Computed values

NiCoSc<sub>10</sub> (No. 2) by OFR2 (remark: doubtful: it includes the strain energy of another functional's geometry) -> formation energy from the elements -0.11 eV atom⁻¹
PbCa<sub>4</sub>GeO<sub>8</sub> (No. 65) by PBEsol (remark: doubtful: it relaxed to a cell whose proportions differ from the given one's by over 8%) -> volume 13.2 Å^3/atom
Ni<sub>2</sub>Pt<sub>3</sub>Co(010) (No. 12), thickness t = 8.0 Å by HSE06 -> net spin moment 0.93 μ_B/atom
cobalt metagermanate (CoGeO<sub>3</sub>) (No. 15) by HSE06 -> calculated maximum gap around the Fermi energy 2.893 eV, calculated electronic gap between occupied and empty levels 2.893 eV, largest local spin magnetic moment μ<sub>spin</sub> 2.707 μ_B [measured: ordered moment 2.86 μB (single crystal, for Co, 3 K, single-crystal neutron diffraction)]
ordered HfS<sub>0.5</sub>Se<sub>1.5</sub> (No. 10), two-dimensional crystal, number of layers: 1 by PET-OMat-S+D3(BJ) (machine-learned potential) -> cleavage energy 0.41 J/m^2
GaRuZrSc (No. 99), substitutional cadmium on the scandium site, 1 of 8 replaced by HSE06 -> average DOS within approximately ±0.4 eV of the Fermi level 0.215 states/eV per atom
Al<sub>11</sub>Ti<sub>5</sub> (No. 99), substitutional zinc on the aluminum site (site 7 of 7), 1 of 22 replaced by HSE06 -> average DOS within approximately ±0.4 eV of the Fermi level 0.322 states/eV per atom
CuHfSc(110) (No. 107), thickness t = 8.9 Å by r2SCAN+SOC -> calculated energy band gap 0.00 eV